Computed values

chalcopyrite CuInS2 (space group I-42d) | PBEsol | polycrystalline shear modulus in the Voigt-Reuss-Hill approximation: 26.57 GPa | VRH Young's modulus: 71.37 GPa | elastic stiffness coefficient c11: 96.23 GPa | elastic stiffness coefficient c12: 64.77 GPa | elastic stiffness coefficient c13: 65.86 GPa | elastic stiffness coefficient c33: 97.34 GPa
Li4Si2SeS5 (space group P1) | PBEsol | polycrystalline shear modulus in the Voigt-Reuss-Hill approximation: 15.29 GPa | VRH Young's modulus: 40.15 GPa | maximum zone-centre vibrational frequency of the computational cell: 582.8 cm⁻¹ | excess enthalpy over a mechanical mixture of Cc Li2SiSe3 and Cc Li2SiS3: -3.066 meV per atom | Poisson's ratio (Hill): 0.313 | v_L (polycrystal): 4.981 km s⁻¹
trigonal LaZrCo2Sn2 (space group P-3m1) | MACE-MPA-0 (machine-learned potential) | polycrystalline shear modulus in the Voigt-Reuss-Hill approximation: 62.05 GPa | VRH Young's modulus: 156.0 GPa | elastic stiffness coefficient c11: 203.6 GPa | elastic stiffness coefficient c12: 75.05 GPa | elastic stiffness coefficient c13: 67.30 GPa | elastic stiffness coefficient c33: 149.2 GPa
rhombohedral LiAuH2 (space group R-3m) | PBEsol | polycrystalline shear modulus in the Voigt-Reuss-Hill approximation: 21.86 GPa | VRH Young's modulus: 56.09 GPa | elastic stiffness coefficient c11: 65.78 GPa | elastic stiffness coefficient c12: 31.95 GPa | elastic stiffness coefficient c13: 22.89 GPa | elastic stiffness coefficient c33: 105.4 GPa
orthorhombic Sr2IrPtCN (space group F222) | MACE-MPA-0 (machine-learned potential) | polycrystalline shear modulus in the Voigt-Reuss-Hill approximation: 33.06 GPa | VRH Young's modulus: 88.11 GPa | maximum zone-centre vibrational frequency of the computational cell: 878.2 cm⁻¹ | Poisson's ratio (Hill): 0.332 | v_L (polycrystal): 3.999 km s⁻¹ | polycrystalline shear wave velocity: 2.004 km s⁻¹
CaGeSeO6 (space group P312) | SevenNet-0 (machine-learned potential) | polycrystalline shear modulus in the Voigt-Reuss-Hill approximation: 55.17 GPa | VRH Young's modulus: 141.6 GPa | elastic stiffness coefficient c11: 258.0 GPa | elastic stiffness coefficient c12: 109.4 GPa | elastic stiffness coefficient c13: 52.22 GPa | elastic stiffness coefficient c33: 125.3 GPa
cubic Ag3Sn (space group Pm-3m) | PET-OMAD-S (machine-learned potential) | polycrystalline shear modulus in the Voigt-Reuss-Hill approximation: 22.99 GPa | VRH Young's modulus: 64.45 GPa | elastic stiffness coefficient c11: 131.4 GPa | elastic stiffness coefficient c12: 98.08 GPa | elastic stiffness coefficient c44: 28.50 GPa | maximum zone-centre vibrational frequency of the computational cell: 171.3 cm⁻¹ [expt.: Ag3Sn (Pmmn): Young's modulus = 78.9 GPa (nanoindentation)]
orthorhombic ThSeF2 (space group Pmmn) | SevenNet-0+D3(BJ) (machine-learned potential) | polycrystalline shear modulus in the Voigt-Reuss-Hill approximation: 35.21 GPa | VRH Young's modulus: 94.49 GPa | Poisson's ratio (Hill): 0.342 | v_L (polycrystal): 4.192 km s⁻¹ | polycrystalline shear wave velocity: 2.055 km s⁻¹ | Debye temperature from elastic constants: 265.3 K